First-principles data

B1 SrS, uniaxially strained by +1.6% along [111] by DD-r²SCANH => theoretical band gap 4.14 eV [expt.: unstrained SrS (rock salt, Fm-3m): band gap = 4.3 eV (indirect)]
ZrNiAs in P6_3/mmc by PBEsol => elastic constant C33 206.4 GPa, elastic constant C44 89.05 GPa, ν (Hill average) 0.292, longitudinal sound velocity v_l (polycrystalline) 5.859 km s⁻¹, transverse sound velocity v_t of the polycrystalline aggregate 3.176 km s⁻¹, Debye temperature (elastic) 422.1 K
Tl2BaSn2Te4 in C2/m, -3% uniaxial strain along [010] by PBEsol => volume per atom 34.1 Å3/atom
Sc2HfPt2 in P-3m1 by PET-MAD-S 1.6 (machine-learned potential) => B_0 126 GPa
SnGeSi4 in P3m1, uniaxially strained by -0.8% along [0001] by SCAN => average DOS within approximately ±0.4 eV of the Fermi level 0.065 states/eV per atom
beta-PbO by rVV10 => volume per atom 20.0 Å3/atom [expt.: volume = 19.30 Å³/atom (diffraction)]
Mg2In in Immm by HSE06 => formation energy per atom -0.10 eV per atom
ordered AgIn0.5Ga0.5 in P4/mmm by PBEsol => average DOS within approximately ±0.2 eV of the Fermi level 0.337 states/eV per atom, elastic constant C11 103.1 GPa, elastic constant C12 72.54 GPa, elastic constant C13 71.55 GPa, elastic constant C33 103.5 GPa, elastic constant C44 -5.39 GPa
ZnIn3AsS4 in P1 by PBEsol (remark: doubtful) => mean clamped-ion dielectric constant 7.373, direction-averaged n(0) 2.715
Cs3RbTl2In2Te4 in Pm by DD-r²SCANH => theoretical band gap 2.00 eV
Sr2IrO3 in Immm by PBEsol => Debye temperature (elastic) 399.0 K
MgCd2Zn3Se6 in P3m1 by HSE06 => theoretical minimum direct band gap 1.853 eV, direction-averaged hole mass m_h (harmonic mean) 0.440 m_0
In2Ga2Al3Sb7 in R3m by r²SCAN => crystal density 5.002 g/cm^3, average nearest-neighbor distance 2.686 Å, a-axis length 4.435 Å, cell length c 76.16 Å, average of the 4 shortest interatomic distances from the Sb site 2.718 Å
LaRhAsF in P4/nmm by HSE06 => average DOS within approximately ±0.2 eV of the Fermi level 0.209 states/eV per atom
CoPbF6 in R-3 by PET-OMat-S (machine-learned potential) => volume per atom 15.3 Å3/atom
BeCd2Zn2Te5 in Imm2 by PBEsol+U => theoretical band gap 1.17 eV
AuCd2GaTe4 in I-42m by SCAN+rVV10 => formation energy per atom -0.32 eV per atom
Ta2WCB2 in Amm2 by PBEsol => formation energy per atom 0.03 eV per atom
GaAl4P2N3 in C2 by LDA => theoretical band gap 1.43 eV
full-Heusler ScPd2Sn, uniaxially strained by +2% along [001] by HSE03 => theoretical band gap 0.00 eV [expt.: unstrained ScPd2Sn (Fm-3m): band gap = 0 eV (a metal, no gap)]
Cd3Zn3SeTe5 in P3m1 by r²SCANh => theoretical minimum direct band gap 1.277 eV
hcp Ti, uniaxially strained by +2% along [0001] by PBEsol => (ρλ)_ab 13.28 10⁻¹⁶ Ω m², ρ × λ parallel to the c axis 9.563 10⁻¹⁶ Ω m², energy relative to the unstrained structure 2.864 meV atom⁻¹, uniaxial stress (tension positive) 2.758 GPa
Li2GeSe3 in Cc by PBEsol => transverse sound velocity v_t of the polycrystalline aggregate 1.694 km s⁻¹, Debye temperature (elastic) 198.2 K
ordered Mg0.5Hg0.5Se in Pmn2_1 by PBEsol => formation energy per atom -0.66 eV per atom
InAlNSb in R3m by rev-vdW-DF2 (remark: doubtful: it includes the strain energy of another functional's geometry) => formation energy per atom -0.05 eV per atom
C3FN in P2_1/m by r²SCAN+rVV10+SOC => volume per atom 14.6 Å3/atom
GaAl2As2Sb in Pm by MACE-MPA-0 (machine-learned potential) => arithmetic mean of the Voigt and Reuss shear moduli 29.82 GPa, isotropic Young's modulus in the Voigt–Reuss–Hill (VRH) scheme 77.47 GPa, ν (Hill average) 0.299, Vickers hardness (empirical model) 4.503 GPa, longitudinal sound velocity v_l (polycrystalline) 4.899 km s⁻¹, transverse sound velocity v_t of the polycrystalline aggregate 2.623 km s⁻¹
Bi2ScAlO6 in R3, +0.75% biaxial strain parallel to (0001) by PBEsol (remark: without LO-TO splitting) => top zone-centre optical mode 681 cm^-1
Mg2CdZnO4 in I-42m by PBEsol => formation energy per atom -1.93 eV per atom
YSi2 in P6/mmm, +3.6% [1-100] uniaxial strain, lateral dimensions fixed by r²SCAN+rVV10 => average DOS within approximately ±0.2 eV of the Fermi level 0.543 states/eV per atom, ⟨v_F⟩ 7.299 10⁵ m/s, uniaxial stress (tension positive) 3.413 GPa
RbKCu2Se2 in P-3m1 by PBEsol => theoretical minimum direct band gap 0.181 eV
InGdPtGe2 in I-4m2 by PBEsol => crystal density 10.29 g/cm^3, average nearest-neighbor distance 2.688 Å, a-axis length 4.074 Å, cell length c 11.91 Å, average of the 8 shortest interatomic distances from the In site 2.780 Å